Simulation summary

GGA-PBE predicts that tetragonal Mn₆AlGe (P4/mmm, #123) (remark: not the ground state) has a crystal density of 7.347 g/cc, an average distance from each atom to its closest neighbor of 2.529 Å, a unit-cell edge length a of 5.386 Å, a lattice parameter c of 3.345 Å and an average distance from the Al site to its 12 nearest neighbors of 2.594 Å.
HSE06@PBE gives PbSb2O6-type SrSb₂O₆ (P3̄1m, #162) (under uniaxial strain of -3% in the [0001] direction, other dimensions fixed) a computed smallest valence-to-conduction band gap at the same k-point of 4.955 eV.
r²SCAN predicts that orthorhombic CdSnSSe (Amm2, #38) (at 6 GPa) has a unit-cell edge length a of 3.980 Å, a b-axis length of 3.861 Å, a lattice parameter c of 11.41 Å, a crystal density of 6.479 g/cc, an average distance from each atom to its closest neighbor of 2.682 Å and an average distance from the Cd site to the atoms in its nearest-neighbour shell of 2.590 Å.
When WSi2 (P6222) is measured, the density is 10.12 g/cm³ (CrSi2 type (C40), X-ray density) and a = 4.61, c = 6.415 Å (hexagonal C40). GGA-PBEsol gives hexagonal WSi₂ (P6₂22, #180) a crystal density of 9.985 g/cc, an average distance from each atom to its closest neighbor of 2.561 Å, a unit-cell edge length a of 4.577 Å, a lattice parameter c of 6.602 Å and a smallest separation between any tungsten atom and another atom of 2.573 Å.
GGA-PBE gives monoclinic Mg₃ZnO₄ (C2/m, #12) a ΔEf of -2.4 eV atom⁻¹.
GGA-PBEsol gives tetragonal NbNiAl₂ (I4̄m2, #119) ((001) in-plane biaxial strain of +3%, no out-of-plane cell relaxation) an average distance from each atom to its closest neighbor of 2.748 Å, a min. Ni–1NN distance of 2.748 Å and a distance from nickel to the furthest atom in its first coordination sphere of 2.806 Å.
vdW-DF-C09 predicts that orthorhombic InBNSb (Pmm2, #25) has a ΔEf of 0.2 eV atom⁻¹.
GGA-PBEsol predicts that trigonal HfWN₂ (P3̄m1, #164) (biaxial ε∥ = +1%, (101̄0) plane) has a lattice parameter c of 5.893 Å, a crystal density of 14.98 g/cc, an average distance from each atom to its closest neighbor of 2.216 Å, a min. W–1NN distance of 2.199 Å, a distance from tungsten to the furthest atom in its first coordination sphere of 2.200 Å and a lattice strain perpendicular to the (101̄0) planes of -0.763 %.
PBE+D4 gives trigonal Al₃P₂As (P3m1, #156) (uniaxially strained by +0.75% along [11̄00]) a computed energy band gap of 1.6 eV.
SCAN predicts that rhombohedral CoNiSi₄ (R3̄m, #166) ((0001) in-plane biaxial strain of +2%, no out-of-plane cell relaxation) has a D(E) averaged from about 0.2 eV below to about 0.2 eV above EF of 0.181 states/eV per atom.
PET-OMat-S (machine-learned potential) gives monoclinic TlGa₂AlP₄ (Pm, #6) a K0 of 69 GPa.
As measured, GeTe (R3m) has a shear modulus of 20 GPa (resonant ultrasound spectroscopy at room temperature) and a Young's modulus of 58.5 GPa (rhombohedral, ceramic, 300 K, derived from ultrasonic sound velocities). PET-OMat-S (machine-learned potential) gives alpha-GeTe (R3m) a Hill shear modulus of 19.47 GPa, a Young's modulus E in the Hill approximation of 47.84 GPa, an elastic stiffness coefficient c11 of 71.55 GPa, an elastic stiffness coefficient c12 of 20.02 GPa, an elastic stiffness coefficient c13 of 18.90 GPa and an elastic stiffness coefficient c33 of 29.77 GPa.
GGA-PBE predicts that rhombohedral ScGaN₂ (R3̄m, #166) (uniaxially strained by +0.75% along [0001]) has a CBM effective mass of 0.51 m0.
GLLB-SC predicts that corundum-type In2O3 (R-3c) (-2.4% biaxial strain in the (0001) plane) has a harmonic average of the effective mass of holes over crystal directions of 1.370 m0.
MACE-MPA-0 (machine-learned potential) predicts that orthorhombic NiCu (Cmmm, #65) has an average volume per atom of 11 A^3/atom.
optB88-vdW gives GeBi2Sb2Te7 (P3m1) a ΔEf of -0.2 eV atom⁻¹.
PBE+D3(BJ) gives CdHgSeTe (P3m1) (-2% biaxial strain in the (0001) plane) an average volume per atom of 32 A^3/atom.
PBE+D3(BJ) gives tetragonal RbNaHI (P4mm, #99) (under uniaxial strain of +2% in the [001] direction, other dimensions fixed) an E_strained − E_unstrained of 0.840 meV per atom and a σ_uniaxial (tensile > 0) of 0.550 GPa.
In experiments on ScAlO3 (perovskite, Pnma), the shear modulus is 140 GPa (isotropic aggregate value). MACE-MPA-0 (machine-learned potential) predicts that ScAlO3 (R3c) has a Hill shear modulus of 102.8 GPa, a Young's modulus E in the Hill approximation of 259.0 GPa, an elastic stiffness coefficient c11 of 367.7 GPa, an elastic stiffness coefficient c12 of 159.9 GPa, an elastic stiffness coefficient c13 of 91.53 GPa and an elastic stiffness coefficient c33 of 249.1 GPa.
Experimentally, SiO2 (quartz, P3121) at ambient pressure has a band gap of 9.0 eV (approximate). TPSS gives trigonal SiO₂ (P3₁21, #152) (at 9 GPa) a computed energy band gap of 6.7 eV.
Experiment gives SnO2 (P42/mnm) a volume of 11.92 Å³/atom (diffraction). revPBE predicts that cassiterite (SnO₂) has an average volume per atom of 13 A^3/atom.
GGA-PBE predicts that orthorhombic SnSeO₅ (Pnma, #62) (fixed SnSO₅ cell) (remark: doubtful: the gap is so narrow that the bands may be crossed or inverted) has a computed smallest valence-to-conduction band gap at the same k-point of 0.120 eV.
PW91 predicts that a sheet of CoNiO4 has a net magnetic moment μ of 0.2 μB/atom.
LDA predicts that monoclinic MnFe₂Ni₃ (C2/m, #12) (uniaxially strained by -3% along [100]) has a D(E) averaged from about 0.2 eV below to about 0.2 eV above EF of 1.243 states/eV per atom, a spin polarization around the Fermi energy of -2.11 % and a largest local spin magnetic moment μ_spin of 2.309 Bohr magnetons.
optB88-vdW gives cubic NaCu₂ (Fd3̄m, #227) a lowest zone-centre optic mode frequency (negative when imaginary) of 135.3 1/cm.
r²SCAN gives cubic Ni₂CuSn (Pm3̄m, #221) (remark: doubtful: it includes the strain energy of another functional's geometry) a ΔEf of 0.0 eV atom⁻¹.
SCAN predicts that rhombohedral ZnTlGaO₄ (R3m, #160) (at 3 GPa) has a harmonic average of the effective mass of holes over crystal directions of 0.874 m0.
GGA-PBEsol predicts that monoclinic Ru₂CoNiSi₈ (Cm, #8) (uniaxially strained by +1% along [010]) has an average volume per atom of 14 A^3/atom.
r²SCAN gives trigonal CaNi₂P₂O₈ (P3̄, #147) a largest local spin magnetic moment μ_spin of 1.710 Bohr magnetons.
GGA-PBE predicts that trigonal CdMnS₂ (P3m1, #156) has a unit-cell edge length a of 4.101 Å, a lattice parameter c of 13.23 Å, a crystal density of 3.990 g/cc and an average distance from each atom to its closest neighbor of 2.475 Å.
PET-OMat-S (machine-learned potential) gives orthorhombic Au₄PbSiP₂Bi₂ (Amm2, #38) an average volume per atom of 27 A^3/atom.
LDA predicts that cubic Rb₂SnBr₆ has a computed smallest valence-to-conduction band gap at the same k-point of 0.813 eV.